Simulation summary

Formula & Space group & Case & Method & Result & observed \\
\hline
trigonal NbReS$_3$Se & P3m1 & - & LDA (VWN) & electronic DOS in a window of about ±0.2 eV centered on the Fermi energy 0.822 states/eV per atom; maximum local spin moment 0.085 μ_B & - \\
hexagonal Zr$_3$Rh$_2$PdAl$_3$ & P-62m & - & HSEsol & electronic DOS in a window of about ±0.2 eV centered on the Fermi energy 0.393 states/eV per atom & - \\
monoclinic SiTe$_2$F$_5$ & C2/m & - & LDA & electronic DOS in a window of about ±0.2 eV centered on the Fermi energy 0.222 states/eV per atom & - \\
tetragonal CuAuIn$_4$ & P4/mmm & - & r2SCAN & electronic DOS in a window of about ±0.2 eV centered on the Fermi energy 0.325 states/eV per atom & - \\
orthorhombic La$_2$CuSi & Amm2 & - & r2SCAN+SOC & electronic DOS in a window of about ±0.2 eV centered on the Fermi energy 0.928 states/eV per atom; mean magnitude of the group velocity on the Fermi surface 2.474 10⁵ m/s & - \\
HfIrAuIn & F-43m & - & LDA & electronic DOS in a window of about ±0.2 eV centered on the Fermi energy 0.562 states/eV per atom; mean magnitude of the group velocity on the Fermi surface 5.393 10⁵ m/s & - \\
SrCaAg2 & Amm2 & - & vdW-DF-cx & electronic DOS in a window of about ±0.2 eV centered on the Fermi energy 0.596 states/eV per atom; mean magnitude of the group velocity on the Fermi surface 5.324 10⁵ m/s & - \\
Lu4C2SSe & P-6m2 & on the lattice of Sc4C2SSe & HSE12 & electronic DOS in a window of about ±0.2 eV centered on the Fermi energy 0.015 states/eV per atom & - \\
tetragonal PdNi$_2$Ga & P4/mmm & (110)-plane biaxial strain: -1.6% & HSEsol & electronic DOS in a window of about ±0.2 eV centered on the Fermi energy 0.227 states/eV per atom; electron spin polarization in an energy window around E$_F$ -13.78 %; maximum local spin moment 0.674 μ_B; ΔE vs. the undeformed cell 2.168 meV/atom; mean biaxial stress (tension positive) -5.269 GPa & - \\
orthorhombic nickel monosilicide & Pmmn & cell parameters taken from NiAl & r2SCAN & electronic DOS in a window of about ±0.2 eV centered on the Fermi energy 0.257 states/eV per atom; mean magnitude of the group velocity on the Fermi surface 4.480 10⁵ m/s; ħω_p (directional average) 3.794 eV; ρ$_{0λ}$ averaged over transport directions 19.03 10⁻¹⁶ Ω m² & unstrained NiSi (Pnma): plasma energy = 3.8 eV (Drude fit to optical constants) \\
cubic TiMo$_3$ & Fm-3m & - & LDA & electronic DOS in a window of about ±0.2 eV centered on the Fermi energy 0.752 states/eV per atom; mean magnitude of the group velocity on the Fermi surface 5.915 10⁵ m/s & - \\
CeScSi & I4/mmm & - & PBEsol+SOC & electronic DOS in a window of about ±0.2 eV centered on the Fermi energy 3.171 states/eV per atom; maximum local spin moment 0.573 μ_B; largest absolute orbital contribution to an atom's magnetic moment 0.420 μ_B & CeScSi (P-1): ordered moment = 1.51 μB (for Ce, 1.5 K, neutron powder diffraction) \\